orthorhombic GeS, 2D sheet, 4 monolayers
functional: rev-vdW-DF2
conduction band minimum below the vacuum level: 3.80 eV
measured: GeS (Pnma): electron affinity = 4.11 eV (photoemission ionisation energy minus band gap)

W3S4Se2 (space group Cm), sheet, 2 layers
functional: PBE+D3(BJ)
remark: doubtful
conduction band minimum below the vacuum level: 3.41 eV

ordered In0.5Ga0.5Se (space group P3m1), 2D sheet, 1L nanosheet
functional: HSE06@PBE
remark: doubtful
conduction band minimum below the vacuum level: 3.96 eV

BiSbSe2Te (space group C2/m), sheet, 1 layer
functional: PBE+D3(BJ)
conduction band minimum below the vacuum level: 4.67 eV

C(110) surface (space group Fd-3m), 7.5 Å layer with hydrogen surface passivation
functional: HSE06@PBE
conduction band minimum below the vacuum level: 0.82 eV

wurtzite GaP (space group P63mc), (10-10) surface, 10.0 Å film
functional: PBEsol+SOC
conduction band minimum below the vacuum level: 3.89 eV
measured: GaP (F-43m): electron affinity = 4 eV (300 K)

InAl2SbAs2 (space group Imm2), (100) surface, 6.3 Å film
functional: HSE06
conduction band minimum below the vacuum level: 4.63 eV

In3PAsSb(010) surface (space group Cm), film thickness 6.6 Å
functional: WC
conduction band minimum below the vacuum level: 4.37 eV

ordered Mo0.75W0.25S2, 2D sheet
functional: revPBE
conduction band minimum below the vacuum level: 4.04 eV

W2MoS5Se (space group Cm), sheet, 1 layer
functional: rev-vdW-DF2
remark: doubtful
conduction band minimum below the vacuum level: 4.14 eV

Ga6P3Sb2As(100) surface (space group C2), film thickness 18.4 Å
functional: HSE06@PBE
conduction band minimum below the vacuum level: 3.87 eV

zincblende CdO(110) surface, film thickness 10.8 Å
functional: PBEsol
conduction band minimum below the vacuum level: 5.36 eV